CoPtNi [Imm2] (+1.5% uniaxial strain along [100], other dimensions held) was studied in vdW-DF-cx, where its theoretical VBM–CBM gap equals 0.00 eV. Within PBE0, monoclinic Ge4SSe3 [Pm, #6] is found to have a theoretical VBM–CBM gap of 2.26 eV. Experimentally, GeS0.25Se0.75 (alloy, Pnma) has a band gap of 1.27 eV (nanostructure, diffuse reflectance). Within r2SCANh, orthorhombic Al4As3P [Pmm2, #25] is found to have a theoretical VBM–CBM gap of 2.13 eV. trigonal BGaNP [P3m1, #156] (at 6 GPa) was studied in r2SCAN+rVV10, where its theoretical VBM–CBM gap equals 0.00 eV.